AlB5P6 [No. 8] by AM05 -> computed electronic band gap 0.9 eV
Zr2HfLa4O12 [No. 148], -1% uniaxial strain along [11-20] by PBEsol -> me* 1.35 m_e
SnSeS [No. 156] by vdW-DF2 (remark: doubtful: the gap is so narrow that the bands may be inverted) -> me* 0.07 m_e
SnAlBa [No. 187] by PET-MAD-S 1.6 (machine-learned potential) -> frequency of the lowest Γ-point optical mode (negative values denote imaginary frequencies) 12.09 cm^-1
GaYO3 [No. 167] by PW91 -> me* 0.50 m_e
Al2Se3 [R3] by LDA -> computed minimum direct band gap 0.953 eV; vs observed: Al2Se3 (wurtzite, P63mc): band gap = 3.1 eV (298 K)
ordered Sn0.5Si0.5O2 [No. 44] by TPSS (remark: doubtful) -> hole conductivity effective mass (directional harmonic mean) 3.226 m_e
SnSi2 [No. 156], on the lattice of GeSi2 by r2SCAN -> density of states N(E) averaged over approximately EF ± 0.4 eV 0.081 states/eV per atom
NbFeCaSrO6 [No. 216], at 20 GPa by PBE (remark: doubtful) -> density of states N(E) averaged over approximately EF ± 0.2 eV 0.349 states/eV per atom, spin polarisation of the electronic states near the Fermi level -100 %, largest local spin magnetic moment μ_spin 0.909 μ_B
gamma-silicon nitride [No. 227] by rSCAN (remark: doubtful: it includes the strain energy of another functional's geometry) -> energy relative to the P31c phase 160.2 meV per atom
Pd6MoZr [No. 25] by EAM (force field) -> bulk modulus K 159 GPa
ordered W0.5Mo0.5N [No. 25], -2% uniaxial strain along [100] by LDA (remark: doubtful: the average over energy may be far from the value at the Fermi level itself, and can even change the other way) -> density of states N(E) averaged over approximately EF ± 0.2 eV 0.514 states/eV per atom
antiferrodistortive strontium titanate, -3.6% biaxial strain in the (001) plane, other dimensions held by PBE -> computed minimum direct band gap 2.191 eV; vs observed: unstrained SrTiO3 (perovskite, I4/mcm): band gap = 3.26 eV (single crystal, 3 K, optical absorption)
cubic CaTiO3 [Pm-3m], started as Pm-3m by PBEsol (remark: doubtful: it includes the strain energy of another functional's geometry) -> energy relative to the Cmcm phase 58.50 meV per atom
CuTe2Cl, sheet by PBE -> VBM depth below vacuum 5.1 eV
YIn2Sc2N5 [No. 160] by PET-OMat-S (machine-learned potential) -> Hill-averaged shear modulus GH 104.5 GPa, Hill Young's modulus EH 260.1 GPa, C11 328.0 GPa, C12 99.97 GPa, C13 84.17 GPa, C33 330.3 GPa